Calculated properties

Task: estimate the PBEsol+DMFT result for Cr4AgCdSe8 in F-43m.
Answer: largest screened d-shell local moment in the paramagnetic phase 3.249 μB and maximum equal-time d-shell moment 3.464 μB

Q: What does SCAN give for MgTlO6Br in P312 (lattice fixed to that of MgTlO6I)?
A: The electronic density of states near the Fermi level (within about 0.2 eV) is 0.478 states/eV per atom.

Task: estimate the HSE06 result for Co7Ge3Si in P-6m2.
Answer: computed band gap 0.00 eV

Q: What does LDA give for Bi5SbS4Te5 in P3m1 (remark: doubtful: it includes the strain energy of another functional's geometry)?
A: The formation energy per atom is -0.26 eV per atom.

Q: What does AM05 give for SrSnS2 in Pmc21 (remark: doubtful: the gap is so narrow that the bands may be inverted)?
A: The m_e* is 0.11 mₑ.

Measurements on unstrained WV2O6 (P42/mnm) find an ordered moment of 0.9 μB (for V, neutron powder diffraction).
Task: estimate the r2SCAN result for trirutile WV2O6 (+1.5% uniaxial deformation along [100]).
Answer: electronic density of states near the Fermi level (within about 0.4 eV) 0.366 states/eV per atom, spin polarisation near the Fermi level 99.23 %, maximum local spin moment 1.567 μB, energy difference ΔE with respect to the unstrained lattice 1.209 meV atom⁻¹ and uniaxial stress σ (positive in tension) 2.329 GPa

Q: What does PBEsol give for InB2NAs2 in P3m1?
A: The electronic density of states near the Fermi level (within about 0.4 eV) is 0.184 states/eV per atom.

Experimentally, unstrained Pb2FeTaO6 (alloy, R3m) has an ordered moment of 3.08 μB (for Fe, 10 K, neutron powder diffraction).
Task: estimate the LDA+U result for lead iron tantalate (Pb2FeTaO6) in P4/mmm (-3.6% equibiaxial strain in (110)) (remark: not the ground state).
Answer: maximum local spin moment 4.188 μB

Q: What does PBEsol give for CdSnBr6 in P-3?
A: The m_e* is 0.67 mₑ.

Task: estimate the r2SCAN result for NiCo6Al in P4/mmm.
Answer: electronic density of states near the Fermi level (within about 0.2 eV) 0.799 states/eV per atom, spin polarisation near the Fermi level -68.88 %, Voigt–Reuss–Hill shear modulus 69.96 GPa, VRH-averaged elastic modulus E 185.9 GPa, elastic modulus C11 201.4 GPa and elastic modulus C12 174.7 GPa

Q: What does HSE06 give for cesium hexafluoromanganate(IV) (Cs2MnF6) in P-3m1 (+1% equibiaxial strain in (0001))?
A: The maximum local spin moment is 2.887 μB.

Q: What does HSE06 give for TlGaF6 in R-3?
A: The computed band gap is 4.94 eV.

Q: What does CAM-B3LYP give for SnPtSe4 in C2/m?
A: The computed minimum direct energy gap is 4.007 eV and the median of the energy distribution of optical transitions is 6.783 eV.

Q: What does PBEsol give for MgZn7O8 in Cm (-0.8% biaxial strain in the (100) plane)?
A: The average volume per atom is 11.8 Å³ per atom.

Task: estimate the r²SCAN+rVV10 result for C28H26N4S4 in P-1 (at p = 4.5 GPa).
Answer: computed minimum direct energy gap 0.839 eV

Q: What does OFR2 give for MnFe2Al3 in Cmmm (at 8 GPa)?
A: The electronic density of states near the Fermi level (within about 0.2 eV) is 0.624 states/eV per atom, the spin polarisation near the Fermi level is -55.06 % and the maximum local spin moment is 2.435 μB.